Q: What does PBEsol+D3 give for zinc-blende MgSe (F-43m, No. 216) (remark: without LO-TO splitting)?
A: The highest-frequency Γ mode without LO–TO splitting is 289 cm^-1.

Q: What does PET-MAD-S 1.6 (machine-learned potential) give for MgPt2Ga intermetallic (P4/mmm, No. 123)?
A: The K0 is 156 GPa.

Task: estimate the PBEsol result for LaPtGaN (lanthanum platinum gallium nitride) (P4/nmm, No. 129).
Answer: room-temperature resistivity 26.9 micro-ohm cm

Task: estimate the r²SCAN result for ScVN2 (R-3m).
Answer: E_form -1.68 eV/atom

Q: What does PBEsol give for LaCoIrGe2 (lanthanum cobalt iridium germanide) (I-4m2, No. 119)?
A: The volume is 17.5 A^3/atom.

Q: What does PBEsol give for ordered Hf0.5Ti1.5Ge (Fmm2, No. 42)?
A: The volume is 16.6 A^3/atom.

Task: estimate the SevenNet-0 (machine-learned potential) result for beta-TaNO (P21/c).
Answer: volume 10.9 A^3/atom
As measured, TaNO (P21/c) has a volume of 10.66 Å³/atom (diffraction).

Q: What does PBEsol give for ordered AlAs0.5Sb0.5 (P-4m2, No. 115) (ε_biax = +2.4% in the (001) plane, all other strains zero) (remark: without LO-TO splitting)?
A: The highest-frequency Γ mode without LO–TO splitting is 336 cm^-1.